r²SCAN+D3(BJ)-ATM predicts that the (11-20) surface of GaAlInP3 [P3m1] (4.0 Å film) has a theoretical band gap of 2.31 eV.

GGA-PBE predicts that ScGa3Al2N6 [Cm, No. 8] has a unit-cell parameter a of 11.80 Å, a length of lattice vector b of 3.235 Å and a unit-cell edge length c of 7.682 Å.

GGA-PBE predicts that a substitutional O impurity at the F site in chromium(III) fluoride (CrF3) [R-3c, No. 167] (1 in 24) has a theoretical largest E_g near the Fermi energy of 0.376 eV and a theoretical gap between the highest occupied and lowest unoccupied levels of 0.373 eV.

PBE+D3(BJ) predicts that a (11-20)-oriented CaFCl surface [P6_3/mmc, No. 194] (3.9 Å film) (remark: doubtful: it includes the strain energy of another functional's geometry) has a surface energy σ of 0.54 J/m2.

rSCAN gives a neutral Al antisite on the Co site in CoAl2 [P-3m1, No. 164] (27-atom cell) a mean density of states in a window of roughly ±0.4 eV centred on E_F of 0.502 states/eV per atom, a degree of spin polarisation around E_F of -26.74 %, a net μ_spin per cell of 5.144 Bohr magnetons and a maximum spin magnetic moment on a single atom of 0.805 Bohr magnetons.

GGA-PBE gives Al6As2PSb3 [P31m] a modulus of rigidity (Hill average) of 34.02 GPa, a Hill-averaged Young's modulus of 85.29 GPa and a highest zone-center phonon frequency of the computed cell of 390.0 cm^-1.

r²SCAN predicts that AlCu [P4/mmm, No. 123] has a volume of 13.0 Å³/atom. Experimentally, AlCu (C2/m) has a volume of 14.03 Å³/atom (diffraction).

SevenNet-l3i5 (machine-learned potential) gives Ti2Ni2SiGe [Pmn2_1, No. 31] a volume of 13.6 Å³/atom.

PET-OMat-S (machine-learned potential) predicts that Nb2WCN2 [Amm2] has a formation enthalpy of -0.74 eV per atom.

GGA-PBEsol gives a (001)-oriented HT-clinoenstatite magnesium metasilicate surface (9.8 Å film) an E_vac − E_CBM of 3.14 eV.

MACE-MPA-0 (machine-learned potential) gives a neutral Ta interstitial in M'-yttrium tantalate (24-atom cell, from the pure elements) a defect formation enthalpy ΔH_f of 5.38 eV.

HSEsol predicts that GeBi2Te4 [R-3m, No. 166] has a theoretical E_g (direct) of 0.850 eV. Experiment gives it a band gap of 0.18 eV.

GGA-PBEsol gives a neutral monovacancy in α-arsenic (32-atom cell) a mean density of states in a window of roughly ±0.4 eV centred on E_F of 0.264 states/eV per atom.

PBE+D3(BJ) gives a neutral S vacancy defect in In4TeSe2S [R3m, No. 160] (32-atom cell) a mean radial displacement of the defect's first coordination shell (positive outward) of -0.275 Å and a maximum displacement of a host atom from its unrelaxed position of 0.277 Å.

DFT-LDA predicts that a neutral Li-on-Ag antisite in Li3Ag [Fm-3m] (32-atom cell) has a mean density of states in a window of roughly ±0.4 eV centred on E_F of 0.376 states/eV per atom.

PBE+D3(BJ) gives a (11-20)-oriented 2H-gallium arsenide surface (10.2 Å film) a theoretical E_g (direct) of 1.268 eV. Experimentally, bulk GaAs (zincblende, F-43m) has a band gap of 1.43 eV.

r²SCAN predicts that a substitutional In impurity at the Ag site in CaAgGe [P-62m, No. 189] (11.1% In) has a mean density of states in a window of roughly ±0.4 eV centred on E_F of 0.459 states/eV per atom.

GGA-PBE predicts that Ti3NbAl2C2 [P3m1] has a unit-cell parameter a of 3.070 Å and a unit-cell edge length c of 13.85 Å.

GGA-PBEsol predicts that Cs3SnPb2I9 [P-3m1, No. 164] has a volume of 47.9 Å³/atom.

WC gives a (010)-oriented InGaAlAs3 surface [Imm2, No. 44] (6.2 Å film) (remark: doubtful: it includes the strain energy of another functional's geometry) a surface energy σ of 0.73 J/m2.

GGA-PBEsol gives NaCuSe [P4/nmm, No. 129] a unit-cell parameter a of 4.022 Å, a unit-cell edge length c of 6.807 Å, a calculated density of 4.991 g cm⁻³, a mean nearest-neighbour (NN) spacing of 2.658 Å and a smallest interatomic separation of 2.510 Å. Measurements on it find a = 4.1, c = 6.82 Å (diffraction).

MACE-MPA-0 (machine-learned potential) gives HfZr2TiSi4 [Pm, No. 6] an incompressibility of 155 GPa.

GGA-PBEsol gives a (100)-oriented WReCo2P2 surface [Pmn2_1, No. 31] (7.6 Å film) a workfunction of 5.14 eV.

revPBE gives Si7C [P-43m, No. 215] a mean density of states in a window of roughly ±0.4 eV centred on E_F of 0.066 states/eV per atom.